DFT results

Calculations on an I-for-Se substitution (site 2 of 4) in 4H-niobium diselenide (sublattice concentration 1/24) with PBE+D3(BJ) yield a lattice parameter along the a axis of 3.432 Å, a unit cell dimension c of 24.74 Å, a mean distance between the dopant and its 3 nearest neighbours of 2.806 Å and a relative change in volume per atom of 1.408 %.
Calculations on a C-for-N substitution (site 1 of 6) in Ga3AlN3As (P3m1, trigonal) (dopant: C, 16.7%) with PBEsol yield a lattice parameter along the a axis of 3.324 Å, a unit cell dimension c of 22.85 Å, a mean distance between the dopant and its 4 nearest neighbours of 1.994 Å and a relative change in volume per atom of 0.481 %.
Calculations on In substituting for Si (site 2 of 3) in TaSiC2 (P3m1) (1 in 12) with r2SCAN yield a lattice parameter along the a axis of 3.242 Å, a unit cell dimension c of 16.38 Å, a mean distance between the dopant and its 4 nearest neighbours of 2.171 Å and a relative change in volume per atom of 1.861 %.
Calculations on a Sb-for-Pb substitution in lead scandium tantalate (Pb2ScTaO6) (Amm2, orthorhombic) (sublattice concentration 1/6) with PBE yield a lattice parameter along the a axis of 8.338 Å, a lattice parameter b of 5.792 Å, a unit cell dimension c of 5.854 Å, a mean distance between the dopant and its 3 nearest neighbours of 2.050 Å and a relative change in volume per atom of -0.717 %.
Calculations on Sb substituting for Mg (site 1 of 2) in Mg2TiGeO6 (R3) (1 in 8) with PBEsol yield a lattice parameter along the a axis of 5.088 Å, a unit cell dimension c of 13.87 Å, a mean distance between the dopant and its 6 nearest neighbours of 2.247 Å and a relative change in volume per atom of 3.505 %.
With r2SCAN+D3(BJ), we obtain for α-mercury sulfide (remark: doubtful) a lattice parameter along the a axis of 4.184 Å. Experiment gives it a = 4.14, c = 9.49 Å (cinnabar).
Calculations on a Ge-for-Sb substitution in Al2PSb (R3m, rhombohedral) (sublattice concentration 1/7) with PBEsol yield a lattice parameter along the a axis of 4.058 Å, a unit cell dimension c of 20.31 Å, a mean distance between the dopant and its 4 nearest neighbours of 2.427 Å and a relative change in volume per atom of -1.985 %.
Calculations on Mo3WS8 (Imm2, orthorhombic) with rVV10 yield a lattice parameter along the a axis of 3.215 Å, a lattice parameter b of 24.87 Å and a unit cell dimension c of 5.569 Å.
Calculations on InBAs2 (P-4m2, tetragonal) with PBE yield a lattice parameter along the a axis of 3.783 Å, a unit cell dimension c of 5.832 Å, a crystallographic density D_x of 5.480 g cm⁻³, a mean nearest-neighbour distance of 2.301 Å and a mean nearest-neighbour (NN) distance of arsenic for a coordination number of 2 of 2.200 Å.
Calculations on InGa7N8 (P3m1, trigonal) with LDA yield a lattice parameter along the a axis of 3.194 Å and a unit cell dimension c of 20.94 Å.
With PBEsol, we obtain for a Cl-for-Te substitution (site 2 of 3) in a sheet of Bi2Sb2Se3Te3 (sublattice concentration 1/6) a lattice parameter along the a axis of 4.206 Å, a lattice parameter b of 7.167 Å, a thickness between the outermost atoms of 7.397 Å, a mean distance between the dopant and its 6 nearest neighbours of 3.163 Å and a relative change in area per atom of 0.115 %.
Calculations on hcp yttrium with PBEsol yield a lattice parameter along the a axis of 3.594 Å, a unit cell dimension c of 5.589 Å, a crystallographic density D_x of 4.724 g cm⁻³, a mean nearest-neighbour distance of 3.480 Å and a shortest interatomic distance of 3.480 Å. In the lab, it shows a = 3.65, c = 5.73 Å (hcp, 298 K) and a density of 4.47 g/cm³.
Calculations on Sc2InN3 (I4/mmm, tetragonal) with PBE yield a lattice parameter along the a axis of 3.230 Å, a unit cell dimension c of 13.82 Å, a crystallographic density D_x of 5.686 g cm⁻³, a mean nearest-neighbour distance of 2.234 Å and a mean nearest-neighbour (NN) distance of indium for a coordination number of 6 of 2.314 Å.
With PBE, we obtain for Ba2LaAg3O7 (Pmmm) a lattice parameter along the a axis of 4.054 Å, a lattice parameter b of 4.225 Å and a unit cell dimension c of 12.47 Å.
Calculations on Ta2BP (R-3m, rhombohedral) with PBEsol yield a lattice parameter along the a axis of 3.333 Å, a unit cell dimension c of 17.28 Å, a crystallographic density D_x of 12.10 g cm⁻³, a mean nearest-neighbour distance of 2.338 Å and a shortest interatomic distance of 2.265 Å.
Calculations on Mg4TeO7 (F-43m) with PBEsol yield a lattice parameter along the a axis of 8.600 Å.
Calculations on K4PCl (R-3m, rhombohedral) with PBEsol yield a lattice parameter along the a axis of 5.522 Å and a unit cell dimension c of 25.42 Å.
With PBEsol, we obtain for rock-salt ScN (Fm-3m) a lattice parameter along the a axis of 4.465 Å, a crystallographic density D_x of 4.400 g cm⁻³, a mean nearest-neighbour distance of 2.232 Å and a shortest interatomic distance of 2.232 Å. Experiment gives it a = 4.502 Å (rocksalt) and a density of 4.34 g/cm³ (NaCl type, 298 K).
Calculations on HfTiSi2 (Pmc21) with PBEsol yield a lattice parameter along the a axis of 3.691 Å, a lattice parameter b of 5.100 Å, a unit cell dimension c of 6.672 Å, a crystallographic density D_x of 7.473 g cm⁻³, a mean nearest-neighbour distance of 2.517 Å and a shortest interatomic distance of 2.415 Å.
With rev-vdW-DF2, we obtain for Bi substituting for Pt in SnPtS4 (P3m1) (1 in 4) a lattice parameter along the a axis of 3.661 Å, a unit cell dimension c of 11.25 Å, a mean distance between the dopant and its 6 nearest neighbours of 2.709 Å and a relative change in volume per atom of 3.159 %.
Calculations on SiGe (P63mc, hexagonal) with r2SCAN yield a lattice parameter along the a axis of 3.916 Å and a unit cell dimension c of 12.85 Å.
Calculations on B19 WIr (Pmma, orthorhombic) with PBE yield a lattice parameter along the a axis of 4.476 Å, a lattice parameter b of 2.784 Å, a unit cell dimension c of 4.851 Å, a crystallographic density D_x of 20.66 g cm⁻³, a mean nearest-neighbour distance of 2.735 Å and a shortest interatomic distance of 2.735 Å. Measurements on it find a = 4.452, b = 2.76, c = 4.811 Å (diffraction, on the paper's own axes).
Calculations on a P-for-Se substitution in WMoSe2Te2 (P-6m2, hexagonal) (sublattice concentration 1/8) with PBE+D3(BJ) yield a lattice parameter along the a axis of 3.385 Å, a unit cell dimension c of 12.94 Å, a mean distance between the dopant and its 3 nearest neighbours of 2.434 Å and a relative change in volume per atom of -1.621 %.
Calculations on LaAgHf2O6 (Pmn21, orthorhombic) with PBE yield a lattice parameter along the a axis of 8.162 Å, a lattice parameter b of 5.873 Å and a unit cell dimension c of 5.687 Å.